Computed values

Ge2SSe [Pm], sheet, 2 layers | LDA (remark: doubtful) | valence band maximum below the vacuum level: 5.0 eV; vs lab value: Ge2SSe (alloy, Pnma): ionisation energy = 5.6 eV (XPS)
β-Ge3N4, (0001) facet, 7.8 Å thick layer | PBEsol | CBM depth below vacuum: 5.4 eV
ordered NiGe0.5Si0.5 [P2_1/m, #11], (010) facet, 6.8 Å thick layer | PBEsol (remark: doubtful: it includes the strain energy of another functional's geometry) | surface energy γ: 1.8 J m-2
WC-type ZrS, (11-20) facet, 3.5 Å thick layer | PW91 (remark: doubtful: it includes the strain energy of another functional's geometry) | surface energy γ: 1.4 J m-2
face-centered cubic Cu, (001) facet, 16.3 Å thick layer | LDA | workfunction: 4.9 eV; vs lab value: work function = 4.6 eV (single crystal, (001) face)
Ni2Ta [I4/mmm, #139], (001) facet, 15.6 Å thick layer | PBE (remark: doubtful: it includes the strain energy of another functional's geometry) | surface energy γ: 2.4 J m-2
rock-salt ZrN [Fm-3m, #225], neutral oxygen interstitial, 32-atom host supercell, Zr-rich regime | PBEsol | ΔEf: -0.2 eV
Al2YN3 [Cmc2_1, #36], (110) facet, 5.0 Å thick layer | PBEsol | CBM depth below vacuum: 1.8 eV
AlTi2Si3 [Amm2, #38], (010) facet, 3.6 Å thick layer | PBEsol | density of states N(E) averaged over approximately EF ± 0.2 eV: 1.004 states/eV per atom
Cu2Co2AsSb [P4mm], neutral Cu vacancy (next to 4 As, 4 Co and 1 Sb), 24-atom cell, from the pure elements | PBE | ΔEf: 0.0 eV
K2NaAlF6 [Fm-3m], Zn substituting for Na, 1 in 4 | r2SCAN | energy of substitution: 4.8 eV
Al4Ni3Co [P4/mmm, #123], substitutional platinum impurity at the nickel site (next to 8 Al and 6 Ni), doped with 8.33% platinum and biaxially strained by +1.5% in the (001) plane | PBEsol (remark: doubtful) | M_tot per cell: 1.158 Bohr magnetons
W2CTa [R-3m, #166], substitutional aluminum impurity at the tantalum site, 1 in every 7 substituted | r2SCAN | density of states N(E) averaged over approximately EF ± 0.4 eV: 0.453 states/eV per atom
PdNiGe [Amm2] | MACE-MPA-0 (machine-learned potential) | average volume per atom: 14 Å3/atom
ThSb2 [P4/nmm, #129], (100) facet, 6.5 Å thick layer | r2SCAN | workfunction: 4.1 eV
body-centered tetragonal In, (001) facet, 6.7 Å thick layer | PBEsol | calculated band gap: 0.0 eV; vs lab value: bulk In (I4/mmm): band gap = 0 eV (a metal, no gap)
CuCa2O2Br2, sheet | PBE+D4 | workfunction: 5.3 eV
SnGeSi [P3m1, #156], neutral vacancy on the silicon sublattice (next to 3 Si and 1 Sn), relative to the pure elements, supercell of 24 atoms | LDA | ΔEf: 1.6 eV
Si2CGe [Pmm2, #25], substitutional indium impurity at the silicon site (next to 2 C), 1 in every 16 substituted | PBE | a: 3.523 angstrom | unit-cell parameter b: 3.534 angstrom | length of lattice vector c: 5.190 angstrom | mean dopant-site bond length (CN = 2): 2.289 angstrom | per-atom volume change ΔV/V0: 2.032 %
ZnGeAs2, (110) film, film thickness ~8 Å | LDA | a: 6.812 angstrom | unit-cell parameter b: 6.812 angstrom | ⟨dNN⟩: 2.383 angstrom | thickness between the outermost atoms: 6.648 angstrom
TlNi2Li [P6_3/mmc, #194], substitutional cadmium impurity at the lithium site, 1 in every 6 substituted | PBE | density of states N(E) averaged over approximately EF ± 0.4 eV: 0.707 states/eV per atom
ordered MoS0.5Se1.5 [P2/m, #10], sheet, 1 layer thick | r2SCAN+D3(BJ) | ⟨dNN⟩: 2.464 angstrom | thickness between the outermost atoms: 3.370 angstrom | a: 3.270 angstrom | unit-cell parameter b: 5.660 angstrom
HfTiCSi [Pmn21], (100) surface, 4.6 Å film | PBEsol | workfunction: 3.4 eV
ordered GeS1.75Se0.25 [P3m1, #156], substitutional phosphorus impurity at the sulfur site (site 2 of 7), dopant: P, 3.57% | PBE+D3(BJ) (remark: doubtful) | M_tot per cell: 0.250 Bohr magnetons | largest atomic spin magnetic moment: 0.055 Bohr magnetons